First-principles data

HfSnGe2O8 in I-4, +0.8% strain applied along the [001] axis by SevenNet-l3i5 (machine-learned potential) → atomic volume 10.7 Å^3/atom
ordered Cd0.75Zn0.25Te in Cm, biaxial ε∥ = +3%, (001) plane by bond-order (force field) → atomic volume 33.3 Å^3/atom
Ho2FeSe4 in Fd-3m by DFT-PBE → atomic volume 26.8 Å^3/atom
Ta4NbC5 in P-6m2 by PET-MAD-S 1.6 (machine-learned potential) → atomic volume 11.6 Å^3/atom
W2Rh2C in R-3m, biaxial ε∥ = -2.25%, (0001) plane by DFT-PBEsol → atomic volume 12.5 Å^3/atom
DyFeCo4 in P-6m2 by PET-OMat-S (machine-learned potential) → atomic volume 13.9 Å^3/atom
Sr2HfNbO6 in P4/mmm, +2.25% uniaxial strain along [001] by PET-OMat-S (machine-learned potential) → atomic volume 14.1 Å^3/atom
WTiO4 in Cmmm, biaxial ε∥ = -0.75%, (001) plane by PET-OMAD-S (machine-learned potential) → atomic volume 10.6 Å^3/atom
Li5TaO5 in C2/m by SevenNet-0 (machine-learned potential) → atomic volume 10.1 Å^3/atom
Fe2Ni in I4/mmm by MACE-MPA-0 (machine-learned potential) → atomic volume 11.6 Å^3/atom
CdZnSn4O10 in Amm2, biaxial ε∥ = -2%, (010) plane by DFT-r2SCAN → atomic volume 13.4 Å^3/atom
Nb3AsP2 in Imm2 by PET-OMat-S (machine-learned potential) → atomic volume 16.7 Å^3/atom
Li2FeO3 in C2/m, +2% biaxial strain in the (001) plane by DFT-PBEsol → atomic volume 8.2 Å^3/atom
Cr3Si in Fm-3m, +3% biaxial strain in the (110) plane by DFT-PBE (remark: doubtful) → atomic volume 12.2 Å^3/atom; vs lab value: unstrained Cr3Si (Pm-3n): volume 11.81 Å³/atom (diffraction)
GeSi2O6 in C2, +2.4% biaxial strain in the (001) plane by rigid-ion Morse (force field) → atomic volume 14.4 Å^3/atom
3C-Ag, P = 6 GPa by TPSS → atomic volume 16.3 Å^3/atom; vs lab value: Ag (Fm-3m) at ambient pressure: volume 17.06 Å³/atom (diffraction)
Be12Pt in I4/mmm, +2.25% strain applied along the [001] axis by CHGNet 0.3.0 (machine-learned potential) → atomic volume 8.5 Å^3/atom
InGa3AlN5 in R3m by DFT-PBE → atomic volume 12.4 Å^3/atom
AsTaO4 in Cmmm, P-1 starting geometry by MACE-MPA-0+D3(BJ) (machine-learned potential) → atomic volume 12.3 Å^3/atom
Li2PbSiSe4 in Pmm2, P = 2 GPa by DFT-PBEsol → atomic volume 20.0 Å^3/atom
ordered Nb0.5Ta0.5C in R-3m by PET-OMat-S (machine-learned potential) → atomic volume 11.3 Å^3/atom
Ga2CS in P3m1 by DFT-r2SCAN → atomic volume 16.1 Å^3/atom
ordered AlSe0.5S0.5 in P-6m2 by PBE+D4 → atomic volume 22.8 Å^3/atom
cubic Li3Bi by DFT-PBE → atomic volume 18.9 Å^3/atom
NiTi2S4 in C2/m by PET-OMat-S (machine-learned potential) → atomic volume 16.0 Å^3/atom
In2GaAlSb4 in Fmm2, biaxial ε∥ = +0.75%, (001) plane by DFT-PBE → atomic volume 33.4 Å^3/atom
SnGeO2 in Cm by DFT (LDA) → atomic volume 15.1 Å^3/atom
ordered CdS0.6Se0.4 in R3m, P = 2 GPa by Stillinger-Weber (force field) → atomic volume 25.1 Å^3/atom
Cs2PbGeBr6 in P4/mmm by DFT-PBEsol → atomic volume 36.8 Å^3/atom
zinc-blende Si0.5Ge0.5, biaxial ε∥ = -1.6%, (110) plane by MS2 → atomic volume 20.9 Å^3/atom
GaBiO3 in R-3c by MACE-MPA-0 (machine-learned potential) → atomic volume 12.1 Å^3/atom
ordered Ge1.5Si1.5N4 in P-6, biaxial ε∥ = +1.2%, (0001) plane by DFT-PBE → atomic volume 11.8 Å^3/atom